{"compound": "Al4As5Ga3P2", "space_group": "#8", "method": "PBEsol", "computed band gap [eV]": 1.32}
{"compound": "PbS", "space_group": "F-43m", "method": "PBE", "computed band gap [eV]": 0.72, "experiment": "PbS (Fm-3m): band gap 0.4 eV (bulk)"}
{"compound": "GaP", "method": "r2SCAN", "computed band gap [eV]": 1.86, "experiment": "band gap 2.25 eV (zincblende, 300 K)"}
{"compound": "Ca3F8Mg", "space_group": "#65", "system": "-3% biaxial strain in the (010) plane, other dimensions held", "method": "HSE06@PBE", "computed band gap [eV]": 8.92}
{"compound": "Cl6Mg2Zn", "space_group": "#12", "system": "+2% biaxial strain in the (001) plane", "method": "HSE06@PBE", "computed band gap [eV]": 5.90}
{"compound": "AlAs3Ga2In3P3", "space_group": "#157", "system": "+0.5% biaxial strain in the (0001) plane", "method": "r2SCAN+D3(BJ)", "computed band gap [eV]": 0.31}
{"compound": "MoS2Se2W", "space_group": "#156", "system": "-1.5% biaxial strain in the (0001) plane", "method": "LDA", "computed band gap [eV]": 0.70, "experiment": "MoS2Se2W (alloy, P63/mmc): optical gap 1.74 eV (nanostructure, UV-Vis absorbance)"}
{"compound": "layered CoLiO2", "method": "r2SCAN", "computed band gap [eV]": 1.89}
{"compound": "ClO4Tl", "space_group": "#216", "method": "GLLB-SC", "computed band gap [eV]": 8.62}
{"compound": "B2GaN2P", "space_group": "#156", "system": "at 16 GPa", "method": "GW (G₀W₀@PBEsol)", "computed band gap [eV]": 1.42}
{"compound": "gupeiite (Fe3Si)", "method": "LDA (VWN)", "computed band gap [eV]": 0.00, "experiment": "band gap 0 eV (metallic, no gap)"}
{"compound": "Ga4SnSiO10", "space_group": "Amm2", "system": "on the lattice of Al4SnSiO10", "method": "HSE06@PBE", "computed band gap [eV]": 4.77}
{"compound": "Pt4YZr", "space_group": "#216", "system": "on the lattice of ScZrPt4", "method": "PBE", "computed band gap [eV]": 0.00}
{"compound": "O8SiSn3", "space_group": "#71", "system": "+0.75% biaxial strain in the (001) plane", "method": "PBEsol", "computed band gap [eV]": 1.26}
{"compound": "KLaO6Sn2", "space_group": "#123", "system": "+2.4% biaxial strain in the (001) plane", "method": "HSE06@PBE", "computed band gap [eV]": 2.76}
{"compound": "BN", "space_group": "#187", "system": "+3% uniaxial strain along [11-20]", "method": "GW (G₀W₀@PBE)", "computed band gap [eV]": 5.81, "experiment": "unstrained BN (P-6m2): optical gap 6.04 eV (deep-UV cryogenic micro-photoluminescence of the exciton)"}
{"compound": "GaSe", "system": "2D sheet", "method": "rSCAN", "computed band gap [eV]": 2.38}
{"compound": "Al2TaNbO8", "space_group": "Cm", "system": "-0.75% biaxial strain in the (001) plane", "method": "HSE06@PBE", "computed band gap [eV]": 5.63}
{"compound": "GaN", "space_group": "#187", "method": "PBE", "computed band gap [eV]": 1.15, "experiment": "GaN (P63mc): band gap 3.39 eV (300 K)"}
{"compound": "HgMg2SeTe2", "space_group": "#156", "system": "+2.4% biaxial strain in the (0001) plane", "method": "PW91", "computed band gap [eV]": 0.39}
{"compound": "GeO8Zr3", "space_group": "#12", "method": "PBE0@PBE", "computed band gap [eV]": 4.84}
{"compound": "Ge2N4Si", "space_group": "#227", "method": "HSE06@PBE", "computed band gap [eV]": 2.92}
{"compound": "β-Lu2O7Si2", "system": "+1% biaxial strain in the (001) plane", "method": "HSE06@PBE", "computed band gap [eV]": 6.50, "experiment": "unstrained Lu2O7Si2 (C2/m): optical gap 7.15 eV (10 K, exciton peak in synchrotron VUV luminescence excitation)"}
{"compound": "3R-MoS2", "space_group": "R3m", "method": "HSE06@PBE", "computed band gap [eV]": 1.24}